Calculated properties

When chalcopyrite GaCuTe2 (gap: HSE06, wavelength: 600, pitch: 270, height: 300) is calculated with r2SCAN with the gap of HSE06, with independent particles, the film refractive index at 600 nm is 4.07 and the Im(ñ) of the film at 600 nm is 0.38.

We ran Boltzmann equation in r2SCAN+U on NiTeO4 (P21/c) (remark: without scattering by spins) and found that its lattice thermal conductivity anisotropy κ_max/κ_min at 300 K (r2SCAN+U, BTE) is 1.63, its lattice thermal conductivity along the least conductive direction at 300 K (BTE, r2SCAN+U) is 15.82 W m-1 K-1 and its directionally averaged κ_L at 300 K (BTE, r2SCAN+U) is 19.51 W m-1 K-1.

We ran r2SCAN+DMFT at 600 K with no U on the anions on PtCa2O4 (I4/mmm) and found that its ratio of DMFT to DFT optical spectral weight up to 0.5 eV is 35 %, its daylight transmittance at a film thickness of 10 nm from dynamical mean-field theory is 74.7 %, its DMFT solar absorptance of a flat metal surface is 82 %, its DMFT-calculated linear absorption coefficient for 633 nm light is 7.2 per μm, its reflectance at a wavelength of 633 nm from dynamical mean-field theory is 18 % and its band gap in the paramagnetic state (DMFT optics) is 0.0 eV.

When ordered Mg0.125Zn0.875O (P3m1) is calculated with DD-r2SCANH with spin-orbit coupling, the theoretical band gap is 3.8 eV.

We ran r²SCAN on MgNa6Br8 (Fm-3m) and found that its E_f is -1.8 eV per atom.

When Na2TeO3 (P21/c) is calculated with r²SCAN, the D_calc is 4.26 g/cc, the energy relative to competing phases is -59 meV atom⁻¹ and the E_coh per atom is 3.78 eV per atom.

When orthorhombic AlSmO3 is calculated with r2SCAN, at 300 K with vibrations, the vibrationally corrected r²SCAN volume at 300 K is 10.56 Å³ per atom. In experiments on AlSmO3 (Pnma), the volume is 10.46 Å³/atom (diffraction).

When Au3Pd4 (R-3m) is calculated with r²SCAN, the G-modulus is 35 GPa and the Young's modulus (Y) is 98 GPa.

When In3CuP2Te2 (P-4m2) is calculated with Boltzmann equation in r2SCAN, the off-diagonal fraction κ_OD/κ_L at 300 K (BTE, r2SCAN) is 0.41 %, the κ_ph anisotropy ratio (max/min, 300 K, r2SCAN-BTE) is 1.67, the smallest principal value of the lattice thermal conductivity tensor at 300 K from the Boltzmann transport equation with r²SCAN is 7.76 W m-1 K-1, the r2SCAN BTE mode-averaged phonon linewidth normalized by frequency at 300 K is 0.74 % and the r2SCAN direction-averaged lattice thermal conductivity κ_L at 300 K is 11.23 W m-1 K-1.

When Cu3AlSe4 (I-42m) is calculated with r²SCAN, the phonon MFP at 50% of cumulative κ_L at 300 K from the Boltzmann transport equation with r2SCAN is 138.3 nm and the r2SCAN BTE 4ph share of heat-carrying phonon scattering at T = 300 K is 18.4 %.

We ran r²SCAN on double perovskite ReYBa2O6 (remark: the magnetic order is undecided) and found that its maximum local moment m_max is 0.93 μ_B, its J_s is 0.16 T, its absolute value of the spin polarization at E_F is 100 % and its energy of the lowest non-ferromagnetic order relative to the ferromagnetic state is 1 meV per magnetic atom. Measurements on ReYBa2O6 (Fm-3m) find an ordered moment of 0.47 μB (powder, for Re, 6 K, elastic neutron scattering).

We ran HSE on zircon (ZrSiO4) and found that its theoretical smallest direct gap is 6.77 eV, its D_calc is 4.66 g/cc and its energy relative to competing phases is -20 meV atom⁻¹. Experimentally, it has a density of 4.7 g/cm³ (α).

When AlCa3SbO7 (I4mm) is calculated with HSE, the theoretical smallest direct gap is 4.34 eV, the D_calc is 4.34 g/cc and the energy relative to competing phases is 96 meV atom⁻¹.

We ran r2SCAN+rVV10 on ordered AlAs0.875P0.125 (F-43m) and found that its atomic volume is 22 Å³ per atom.

When In2SrAs2 (P63/mmc) is calculated with r2SCAN+rVV10, the phonon MFP at 50% of cumulative κ_L at 300 K from the Boltzmann transport equation with r2SCAN is 37.1 nm, the r2SCAN BTE 4ph share of heat-carrying phonon scattering at T = 300 K is 7.0 % and the Δκ_L/κ_L from natural to isotopically pure composition (r2SCAN+vdW, 300 K) is 0.21 %.

When AlCu2BS4 (I-4) is calculated with HSEsol, the theoretical band gap is 2.9 eV.